Hf2CuSi4(001) slab in No. 63, 9.1 Å thick / BEEF-vdW / WF: 4.61 eV
RuCoGa2(110) slab in No. 225, 6.2 Å thick / DFT (LDA) (remark: doubtful) / WF: 5.08 eV
Ca3Ga2Ge2(010) slab in No. 71, 11.1 Å thick / BEEF-vdW / WF: 3.74 eV
Pt4CuAl3 in Fmmm, (100) surface, 9.9 Å film / r²SCAN+SOC / WF: 4.93 eV
Mo3Cr(110) slab in No. 123, 6.5 Å thick / DFT-HSE06 / WF: 4.76 eV
Pd2NiAu3Sn6(110) slab in No. 12, 12.1 Å thick / DFT-r2SCAN / WF: 4.45 eV
9R Li(0001) slab in No. 166, 22.3 Å thick / DFT-HSE06 / WF: 3.11 eV; vs observed: Li (Im-3m): work function 2.93 eV
Nb3Br8, neutral Br vacancy (site 2 of 4) in a sheet, 33-atom cell / rev-vdW-DF2 (remark: doubtful) / WF: 4.59 eV
KAu3Sn3(100) slab in No. 59, 11.6 Å thick / DFT-HSE06 / WF: 3.88 eV
ZrCoGe(001) slab in No. 62, 3.6 Å thick / DFT (LDA) / WF: 3.81 eV
Hf2Mo3Si4(010) slab in No. 14, 10.0 Å thick / DFT-r2SCAN / WF: 3.78 eV
SrCuMnSe3(010) slab in No. 11, 7.8 Å thick / DFT-HSE06 / WF: 4.56 eV
ScPt2In, thin (110)-oriented layer, around 9 angstroms thick, outermost indium swapped out for aluminum / DFT-HSE06 / WF: 4.15 eV
Mn2Pd3 in I4/mmm, (101) surface, 9.0 Å film / DFT-HSE06 (remark: not the ground state) / WF: 3.94 eV
NbIrCuAl(110) slab in No. 216, 4.3 Å thick / DFT-r2SCAN / WF: 4.52 eV
Ti2Mo2Rh(110) slab in No. 139, 4.4 Å thick / DFT-HSE06 / WF: 4.24 eV
Ta4Mo3(100) slab in No. 12, 15.2 Å thick / WC / WF: 3.77 eV
ordered Ba0.5Sr0.5(10-10) slab in No. 164, 14.7 Å thick / DFT-HSE06 / WF: 2.37 eV
Y3C2(11-20) slab in No. 164, 5.4 Å thick / SG4 / WF: 2.54 eV
SrZn2AlSi(100) slab in No. 107, 8.5 Å thick / DFT-PBEsol / WF: 3.62 eV
Au8Ga3Sn2(100) slab in No. 12, 13.4 Å thick / DFT-r2SCAN / WF: 4.52 eV
Ru5Ir4(100) slab in No. 139, 16.1 Å thick / DFT (LDA) / WF: 4.52 eV
TiTaSn, (001) film, about 7 Å thick, with Pb for the outermost Sn / DFT-HSE06 / WF: 4.02 eV
NbAu(100) slab in No. 67, 3.6 Å thick / DFT-r2SCAN / WF: 4.28 eV